Simulation summary

Compound, Space group, Case, Method, Remark, Volume [Å³/atom], measured
Sr4SnTe5, "R-3m, no. 166", -, MACE-MPA-0 (machine-learned potential), -, 37.1, -
ordered Sc0.75Al0.25N, "Pm-3m, no. 221", -1.5% strain applied along the [001] axis, HSE06, -, 10.6, -
Pd3Si, "Pm-3m, no. 221", -, r2SCAN, -, 14.2, -
LaCuAl, "P-62m, no. 189", -, SevenNet-0 (machine-learned potential), -, 21.5, -
Mg2HfZr7Zn2, I4mm, +3% uniaxial strain along [001], MACE-MPA-0 (machine-learned potential), -, 21.7, -
BeZn2S3, "P3m1, no. 156", under an applied pressure of 1 GPa, CHGNet 0.3.0 (machine-learned potential), -, 18.2, -
φ-AgIn2, I4/mcm, at 2 GPa, BEEF-vdW, -, 23.5, AgIn2 (I4/mcm) at ambient pressure: volume = 22.17 Å³/atom (diffraction)
FeSbAs, "Pmn21, no. 31", -, PET-OMat-S (machine-learned potential), -, 17.8, -
In3BN3P, "P3m1, no. 156", (11-20) in-plane biaxial strain of -2%, PBEsol, -, 14.3, -
MgHfP2, "R-3m, no. 166", -, LDA, -, 17.9, -
cubic BAs, -, -, r2SCAN, -, 13.7, volume = 13.63 Å³/atom (diffraction)
Nb2Ni, C2/m, -, HSE06, -, 15.2, -
BaPd2Sn2, "C2/m, no. 12", +2.4% strain applied along the [100] axis, HSE06, -, 25.6, -
W2ZnO4, "Fd-3m, no. 227", -, PBEsol, -, 10.9, -
Ti2HfNbRu4, P4/mmm, -, optPBE-vdW, -, 15.7, -
ordered Cd0.5Hg0.25Zn0.25S, "R3m, no. 160", +3% strain applied along the [1-100] axis, PET-OMat-S (machine-learned potential), -, 25.1, -
wolframite NiWO4, -, (100) in-plane biaxial strain of -1.5%, HSE06, not the ground state, 10.5, unstrained NiWO4 (P2/c): volume = 10.65 Å³/atom (diffraction)
Al5P2AsN2, I-4m2, at 3 GPa, vdW-DF3-opt1, -, 15.8, -
Lu2MnCo2, "Immm, no. 71", -, HSE06, doubtful: it relaxed to a cell whose proportions differ from the given one's by over 8%, 19.9, -
TlInCl2F4, "C2/m, no. 12", -, PBEsol, -, 18.3, -
rock-salt AlN, -, -0.8% strain applied along the [111] axis, PBEsol, -, 8.2, unstrained AlN (P63mc): volume = 10.43 Å³/atom (diffraction)
Mn2AuGe, "P4/mmm, no. 123", -, r2SCAN+rVV10, -, 15.8, -
Nb3VS10, "Pm, no. 6", -, r2SCAN+D3(BJ), -, 22.4, -
As2ZrO5, Cmc21, -, PBEsol, -, 14.8, -